Calculations on GaSb with PET-OMAD-S (machine-learned potential) yield an average volume per atom of 28.5 Å^3/atom.
Calculations on WMoCSi [Pmm2] with r²SCAN+SOC yield an average volume per atom of 12.9 Å^3/atom.
With DFT (PBEsol), we obtain for AuPd2CuSn2 [P-3m1] an average volume per atom of 16.8 Å^3/atom.
Experiment gives unstrained LaAuGe (P63mc) a volume of 23.45 Å³/atom (diffraction). With PET-MAD-S 1.6 (machine-learned potential), we obtain for LaAuGe [P6_3mc] (ε_biax = -0.75% in the (0001) plane) (remark: doubtful) an average volume per atom of 23.7 Å^3/atom.
Experimentally, unstrained LiCl (Fm-3m) has a volume of 17.00 Å³/atom (diffraction). With PET-MAD-S 1.6 (machine-learned potential), we obtain for rock-salt LiCl [Fm-3m] (+3% biaxial strain in the (110) plane) an average volume per atom of 17.5 Å^3/atom.
Calculations on alpha-ThSi2-type LaSi2 [I41/amd] with DFT (PBEsol) yield an average volume per atom of 21.0 Å^3/atom.
In experiments on unstrained NiAs (P63/mmc), the volume is 14.07 Å³/atom (diffraction). With revPBE, we obtain for nickeline (NiAs) [P63/mmc] (+2% biaxial strain in the (0001) plane) an average volume per atom of 15.4 Å^3/atom.
Experimentally, unstrained Li (Fm-3m) has a volume of 21.35 Å³/atom (diffraction). With DFT (r2SCAN), we obtain for face-centered cubic Li (ε_biax = +3.6% in the (110) plane) an average volume per atom of 21.9 Å^3/atom.
Experimentally, Ba (Im-3m) at ambient pressure has a volume of 63.44 Å³/atom (300 K, diffraction). With PET-OMAD-S (machine-learned potential), we obtain for Ba [Im-3m] (at 3 GPa) an average volume per atom of 44.5 Å^3/atom.
In the lab, Pt2Si (I4/mmm) shows a volume of 15.49 Å³/atom (diffraction). Calculations on Pt2Si [I4/mmm] with revPBE yield an average volume per atom of 16.0 Å^3/atom.
With PBEsol+D3, we obtain for ordered Mg0.5Zn0.5O [P3m1] (uniaxial [0001] strain of +3%) an average volume per atom of 11.9 Å^3/atom.
With SevenNet-l3i5 (machine-learned potential), we obtain for CuAu-ordered GaAlN2 [P-4m2] an average volume per atom of 11.2 Å^3/atom.